Simulation summary

crystal & space group & case & functional & remark & V/N [Å^3/atom] & expt. \\
\hline
C4H9As7 & P21/m & - & r2SCAN+D4 & - & 15.5 & - \\
HgPb4Te5 & C2/m, #12 & - & DFT (PBEsol) & - & 32.2 & - \\
CrMnW2 & Fm-3m, #225 & - & SCAN+rVV10 & - & 13.2 & - \\
AgGa2NaSe4 & I-42m, #121 & - & HSE06 hybrid DFT & - & 25.8 & - \\
Hg3Mg5S7Se & P3m1 & - & DFT (PBEsol) & - & 24.0 & - \\
RbScGaF7 & Amm2 & - & SevenNet-l3i5+D3(BJ) (machine-learned potential) & - & 13.8 & - \\
Hg3Se4Sn & I-42m, #121 & ε_[100] = -1%, uniaxial & HSE06 hybrid DFT & - & 31.6 & - \\
Sr2FeCrSe6 & Fm-3m & - & DFT (PBEsol) & - & 22.9 & - \\
C10H6F6N2O2 & P-1, #2 & P = 4 GPa & HSE06+D3(BJ) & - & 8.6 & C10H6F6N2O2 (P-1) at ambient pressure: volume 10.64 Å³/atom (294 K, diffraction) \\
Mg2P4Sr3 & C2/m, #12 & biaxially strained by +1% in the (100) plane & r2SCAN meta-GGA & - & 24.9 & - \\
IrLaLu5S2 & Amm2, #38 & - & r2SCAN+SOC & - & 23.1 & - \\
FeMn4Ni4Pt & P4mm, #99 & - & HSE06 hybrid DFT & - & 13.2 & - \\
Ni4Zn5 & I4/mmm, #139 & - & r2SCAN meta-GGA & - & 12.0 & - \\
CaLa2O6Sn & R-3, #148 & - & SG4 & - & 14.4 & - \\
Al3Cu2Pt & P4/mmm, #123 & - & EAM (force field) & doubtful: it relaxed to a cell whose proportions differ from the given one's by over 8% & 14.8 & - \\
Mn2Sn2Y & I4/mmm, #139 & - & PET-OMat-S (machine-learned potential) & not the ground state & 21.2 & - \\